CdHgSe2 (Cm), (001) plane strained biaxially by -0.75%
functional: PBEsol
remark: without LO-TO splitting
highest zone-center phonon frequency: 183 cm-1

Ba2LaNbO6 (C2/m), +1% [010] uniaxial strain
functional: PBEsol
static dielectric constant: 54.6
lab value: unstrained Ba2LaNbO6 (C2/m): static permittivity 45 (Hakki-Coleman resonator)

RbAg3Te2 (P-3m1), (0001) plane strained biaxially by -0.8%
functional: LDA
remark: doubtful: it relaxed to a cell whose proportions differ from the given one's by over 8%
energy relative to the unstrained cell: 0.364 meV/atom
mean in-plane stress, positive in tension: -0.224 GPa

OsPt5 (Cmmm)
functional: PBEsol
density of states within about 0.2 eV of the Fermi level: 1.292 states/eV per atom

GeTiO3 (P21/m)
functional: HLE17
theoretical band gap: 2.18 eV

Y2CS (R3m), -2.25% (11-20) biaxial strain, out-of-plane dimension fixed
functional: PBEsol0
theoretical smallest direct gap: 1.583 eV

BaCuSn (P-6m2)
functional: r²SCAN
lowest optical phonon at the zone centre (negative if imaginary): 65.09 cm⁻¹

SnSiO4 (Pmmm)
functional: HISS
theoretical smallest direct gap: 5.375 eV